Q: What does r2SCAN+rVV10 give for spinel cadmium thioaluminate?
A: The Hill shear modulus is 35.95 GPa, the aggregate Young's modulus Y (VRH) is 95.29 GPa, the second-order elastic constant C11 is 114.7 GPa, the second-order elastic constant C12 is 79.20 GPa, the second-order elastic constant C44 is 57.40 GPa and the Poisson's ratio (Voigt–Reuss–Hill average) is 0.326.

Q: What does PET-OMAD-S+D3(BJ) (machine-learned potential) give for AlSb in F-43m?
A: The Hill shear modulus is 30.22 GPa, the aggregate Young's modulus Y (VRH) is 76.94 GPa, the second-order elastic constant C11 is 83.28 GPa, the second-order elastic constant C12 is 43.09 GPa, the second-order elastic constant C44 is 39.73 GPa and the Poisson's ratio (Voigt–Reuss–Hill average) is 0.273.
In experiments on it, the shear modulus is 31.9 GPa, the Young's modulus is 79.4 GPa (zincblende, isotropic polycrystal average), the C11 is 89.39 GPa (sphalerite, 300 K, ultrasonic wave propagation), the C12 is 43.41 GPa (single crystal, 298 K), the C44 is 40.76 GPa (single crystal, 298 K) and the Poisson's ratio is 0.268 (isotropic average of measured elastic constants).

Task: estimate the SevenNet-l3i5 (machine-learned potential) result for Hf3Ge2SiN8 in C2/m.
Answer: Hill shear modulus 69.69 GPa, aggregate Young's modulus Y (VRH) 187.5 GPa, maximum zone-centre phonon frequency ω_max of the modelled cell 800.4 cm^-1, Poisson's ratio (Voigt–Reuss–Hill average) 0.345, polycrystalline longitudinal sound velocity 5.923 km s⁻¹ and isotropic aggregate V_S 2.879 km s⁻¹

Task: estimate the SevenNet-0 (machine-learned potential) result for GaSc2SbSeTe5 in Pm.
Answer: Hill shear modulus 6.18 GPa, aggregate Young's modulus Y (VRH) 15.20 GPa, maximum zone-centre phonon frequency ω_max of the modelled cell 199.6 cm^-1, Poisson's ratio (Voigt–Reuss–Hill average) 0.229, polycrystalline longitudinal sound velocity 1.843 km s⁻¹ and isotropic aggregate V_S 1.093 km s⁻¹

Q: What does PBEsol give for LiCu2VS4 in P-42m?
A: The Hill shear modulus is 13.57 GPa, the aggregate Young's modulus Y (VRH) is 35.12 GPa, the maximum zone-centre phonon frequency ω_max of the modelled cell is 474.6 cm^-1 and the Poisson's ratio (Voigt–Reuss–Hill average) is 0.294.

Q: What does PBEsol give for Al3GaP4 in Pm?
A: The Hill shear modulus is 45.75 GPa, the aggregate Young's modulus Y (VRH) is 116.7 GPa, the Poisson's ratio (Voigt–Reuss–Hill average) is 0.275, the empirically predicted hardness H_V is 6.909 GPa, the polycrystalline longitudinal sound velocity is 7.261 km s⁻¹ and the isotropic aggregate V_S is 4.045 km s⁻¹.

Task: estimate the PBEsol result for BaSc2B2O7 in R32.
Answer: Hill shear modulus 16.05 GPa, aggregate Young's modulus Y (VRH) 44.94 GPa, second-order elastic constant C11 115.5 GPa, second-order elastic constant C12 55.33 GPa, second-order elastic constant C13 59.10 GPa and second-order elastic constant C33 100.3 GPa

Q: What does SevenNet-l3i5+D3(BJ) (machine-learned potential) give for HfSn2SSe5 in Cm?
A: The Hill shear modulus is 17.13 GPa and the aggregate Young's modulus Y (VRH) is 43.52 GPa.

Task: estimate the EAM (force field) result for AgCu2Al3 in C2.
Answer: Hill shear modulus 36.96 GPa, aggregate Young's modulus Y (VRH) 100.4 GPa, Poisson's ratio (Voigt–Reuss–Hill average) 0.358, polycrystalline longitudinal sound velocity 5.414 km s⁻¹, isotropic aggregate V_S 2.547 km s⁻¹ and Debye characteristic temperature from elastic data 343.5 K

Q: What does MACE-MPA-0 (machine-learned potential) give for IrPd in P4/mmm?
A: The Hill shear modulus is 110.0 GPa, the aggregate Young's modulus Y (VRH) is 289.4 GPa, the second-order elastic constant C11 is 444.1 GPa, the second-order elastic constant C12 is 154.8 GPa, the second-order elastic constant C13 is 201.8 GPa and the second-order elastic constant C33 is 348.1 GPa.

Q: What does PET-MAD-S 1.6 (machine-learned potential) give for Na5Li in P-3m1?
A: The Hill shear modulus is 3.24 GPa, the aggregate Young's modulus Y (VRH) is 8.66 GPa, the maximum zone-centre phonon frequency ω_max of the modelled cell is 191.3 cm^-1, the mixing energy relative to Li and Na in the Im-3m structure is 20.26 meV atom⁻¹, the Poisson's ratio (Voigt–Reuss–Hill average) is 0.336 and the polycrystalline longitudinal sound velocity is 3.706 km s⁻¹.

Q: What does MACE-MPA-0 (machine-learned potential) give for Ge3SSeTe in P3m1?
A: The Hill shear modulus is 11.52 GPa, the aggregate Young's modulus Y (VRH) is 30.63 GPa, the second-order elastic constant C11 is 78.83 GPa, the second-order elastic constant C12 is 25.93 GPa, the second-order elastic constant C13 is 24.25 GPa and the second-order elastic constant C33 is 23.15 GPa.